Within WC, the Ta2WRu (110) surface (P4/mmm, #123) (9.0 Å thick film) is found to have a work function of 4.47 eV.

The (100) surface of RuS2 (Pnnm) (9.0 Å film) was studied in PBEsol, where its work function equals 5.01 eV.

Within PBEsol, the TaWMo (100) surface (Fmm2, #42) (6.4 Å thick film) is found to have a work function of 4.12 eV.

Experimentally, TaSe2 (P63/mmc) has a work function of 5.5 eV (film, 4 layers, in-situ ultraviolet photoemission). Within PBE+D3(BJ), a 2D sheet of 1T-TaSe2 (P-3m1, #164) (2-layer) is found to have a work function of 4.75 eV.

Within PBEsol, the W3Mo4 (110) surface (C2/m, #12) (8.6 Å thick film) is found to have a work function of 4.47 eV.

Within PBEsol, the (110) surface of rock-salt SnSb (Fm-3m) (17.2 Å film) is found to have a work function of 4.44 eV.

The (110) surface of TiGeSi (F222) (8.5 Å film) was studied in RPBE, where its work function equals 3.88 eV.

A (001) film of ZrC (about 9 Å thick) was studied in MS2, where its work function equals 3.93 eV.

Within PBE, the (010) surface of ZrTi2N3 (Immm) (4.4 Å film) is found to have a work function of 2.50 eV.

V_Cu⁰ in a sheet of CuCdAsBr (supercell of 36 atoms) was studied in r2SCAN (remark: doubtful), where its work function equals 5.26 eV.

Within PBE, the Ni2In3 (0001) surface (P-3m1, #164) (21.5 Å thick film) is found to have a work function of 4.15 eV.

Within PBEsol, a (001) surface slab of Ti3O5 (ca. 10 Å thick, outermost titanium exchanged for vanadium) is found to have a work function of 4.02 eV.